r2SCAN+U predicts that Li13Co6RuO20 in P2, monoclinic has a magnetization M of 0.08 Bohr magnetons per atom. RPBE against the same mixture predicts that NaAlSnO4 in P-6, hexagonal (compare: mixture) has a RPBE formation energy with respect to the mixture of competing phases of 92 meV per atom. PBE predicts that Li2GaAlS4 in Pc has a mass density of 2.43 g/cm^3, an energy above the lowest-energy combination of other phases of 1 meV per atom and a cohesive energy Ec of 3.86 eV per atom. r2SCAN predicts that Ni3Sn2S2 in I213, cubic has a formation energy from the elements of -0.36 eV per atom. r2SCAN predicts that EuNi4Cu in Cmmm, orthorhombic has a formation energy from the elements of -0.10 eV per atom. r2SCAN predicts that Li4BaP2 in R-3m has a calculated Eg of 1.06 eV. r2SCAN predicts that EuCdSi in P63/mmc, hexagonal has a G of 34.4 GPa and an E of 83 GPa. r2SCAN+rVV10 predicts that K2MoCl4 in P4/mmm, tetragonal has a mass density of 2.67 g/cm^3, an energy above the lowest-energy combination of other phases of 53 meV per atom and a cohesive energy Ec of 3.66 eV per atom. r2SCAN gives ZrCuAl2 in R-3m, rhombohedral a magnetization M of 0.00 Bohr magnetons per atom. PBE gives CsGeIO6 in P312, trigonal a mass density of 4.51 g/cm^3, an energy above the lowest-energy combination of other phases of 26 meV per atom and a cohesive energy Ec of 3.74 eV per atom. r2SCAN predicts that La4O5 in P-3m1, trigonal has a magnetization M of 0.00 Bohr magnetons per atom. Experiment gives BeO (wurtzite, P63mc) a band gap of 10.6 eV. HSE06 gives BeO in P42/mnm, tetragonal a calculated Eg of 9.19 eV.